Crystal, Symmetry, System, Functional, Remark, Volume [Å³/atom], expt.
H4 Mg3 O5, No. 164, uniaxial strain ε = +2% along [1-100], rev-vdW-DF2, -, 8.4, -
Ga3AlN4 (gallium aluminum nitride), No. 156, -, PBEsol, -, 11.1, -
TeMoO6, P4mm, -, LDA, -, 14.0, -
Ge1 Si5, No. 12, uniaxial strain ε = +2% along [010], Tersoff (force field), -, 20.6, -
S, No. 12, -, r2SCAN, -, 19.7, "S (Fddd): volume 25.76 Å³/atom (298 K, diffraction)"
Mg5ZnS6 (magnesium zinc sulfide), No. 65, -, PBE, -, 17.6, -
FeCoPdNi intermetallic, No. 47, uniaxial strain ε = -3% along [100], PBEsol, -, 11.7, -
Ga2AlSb3, P3m1, -, SevenNet-0 (machine-learned potential), -, 30.2, -
tetragonal PtS, -, -, LDA, -, 17.9, volume 18.36 Å³/atom (diffraction)
Sr2HfTiO6 (strontium hafnium titanium oxide), No. 123, -, PBEsol, -, 12.8, -
Ni2Zn2BiAs, P4mm, -, SevenNet-l3i5 (machine-learned potential), doubtful: it relaxed to a cell whose proportions differ from the given one's by over 8%, 16.3, -
α-cristobalite SiO2, P41212, -1.5% uniaxial strain along [001], non-SCC DFTB (tight binding), -, 13.3, "unstrained SiO2 (P41212): volume 14.36 Å³/atom (301 K, diffraction)"
MnAuNiGe (manganese gold nickel germanide), No. 216, -, MACE-MPA-0 (machine-learned potential), -, 15.0, -
Eu2Au5C4 (europium gold carbide), No. 69, -, PBE+U, -, 16.9, -
YScAlN3 (yttrium scandium aluminum nitride), No. 13, at 5 GPa, PET-MAD-S 1.6+D3(BJ) (machine-learned potential), -, 11.0, -
InGa2AlSb4 (indium gallium aluminum antimonide), No. 160, uniaxial strain ε = -3% along [0001], r2SCAN, -, 30.0, -